Crystal & Space group & Case & Method & Remark & Result & expt. \\
\hline
Fe3Pd4Ni2Si3 & P-3m1 & - & AM05 & - & net spin moment 0.81 μB/atom & - \\
stishovite (SiO$_{2}$) & P4$_{2}$/mnm, tetragonal & - & r2SCAN & doubtful & harmonic mean of the directional hole effective masses 1.246 mₑ & - \\
SnReO$_{5}$ & Amm2, orthorhombic & - & PET-OMat-S (machine-learned potential) & - & highest zone-center phonon frequency of the computed cell 825.5 cm-1 & - \\
TaNbVN$_{3}$ & P3m1, trigonal & +3% strain applied along the [0001] axis & LDA & - & average Poisson strain -0.526 % & - \\
ordered BaZr$_{0.5}$Ti$_{0.5}$O$_{3}$ & Fm$\bar{3}$m, cubic & - & PBEsol & - & low-frequency dielectric constant 112.9 & - \\
B2 MgSc & - & +0.8% strain applied along the [110] axis & r2SCAN & - & average DOS within approximately ±0.2 eV of the Fermi level 1.069 states/eV per atom; avg. Fermi velocity v$_{F}$ 3.685 10⁵ m/s; elastic strain energy 0.317 meV per atom; applied uniaxial stress (σ > 0 for tension) 0.622 GPa & - \\
β-H$_{2}$NiO$_{2}$ & - & +1.5% (0001) biaxial strain, out-of-plane dimension fixed & vdW-DF-C09 & without LO-TO splitting & highest optical phonon frequency at Γ 3456 cm-1 & unstrained H2NiO2 (P-3m1): highest zone-centre phonon = 3634 cm⁻¹ (powder, FTIR spectroscopy) \\
Ga4N2PAs & P3m1 & +1.5% uniaxial strain along [0001] & LDA & - & average DOS within approximately ±0.2 eV of the Fermi level 0.080 states/eV per atom; elastic strain energy 2.336 meV per atom; applied uniaxial stress (σ > 0 for tension) 2.986 GPa & - \\
Fe$_{7}$Co$_{4}$Ni$_{3}$ & P4/mmm, tetragonal & uniaxial ε_[001] = +2%, ε$_{⊥}$ = 0 & PBE & - & average DOS within approximately ±0.4 eV of the Fermi level 0.940 states/eV per atom; spin polarisation near the Fermi level -62.15 %; highest spin moment of any atom 2.815 Bohr magnetons; elastic strain energy 3.046 meV per atom; applied uniaxial stress (σ > 0 for tension) 4.196 GPa & - \\
Ge$_{2}$Sb$_{2}$SeTe$_{4}$ & Cm, monoclinic & - & PBEsol & - & cell volume per atom 29.1 Å³ per atom & - \\
Co3N4 & Fd-3m & - & PBEsol & - & average DOS within approximately ±0.4 eV of the Fermi level 0.748 states/eV per atom & - \\
ordered Ge$_{0.5}$Si$_{0.5}$O$_{2}$ & Cmmm, orthorhombic & at the lattice parameters of SnSiO$_{4}$ & MACE-MPA-0 (machine-learned potential) & - & minimum optical phonon frequency ω$_{min}$ at the Γ point (imaginary modes negative) 104.2 cm-1 & - \\
ZrMoN2 & P3m1 & +3.38% shear strain between [0001] and [1-100] & PET-OMAD-S (machine-learned potential) & - & elastic strain energy 6.561 meV per atom; shear stress τ 5.752 GPa & - \\
rock-salt MgO & - & +3% strain applied along the [111] axis & r2SCAN & - & harmonic mean of the directional hole effective masses 0.887 mₑ & - \\
ZrSnS$_{4}$ & - & two-dimensional structure, at the lattice parameters of TiSnS$_{4}$ & PBEsol & - & avg. NN distance r$_{NN}$ 2.522 angstrom; vertical distance between the top and bottom atoms 3.050 angstrom; ⟨d⟩ from the Zr site to its 6 NNs 2.542 angstrom & - \\
CaGa$_{4}$O$_{7}$ & C2/c, monoclinic & ε$_{biax}$ = -2% in the (001) plane & PBE & - & elastic strain energy 6.371 meV per atom; half-trace of the in-plane stress tensor (compression negative) -3.745 GPa & - \\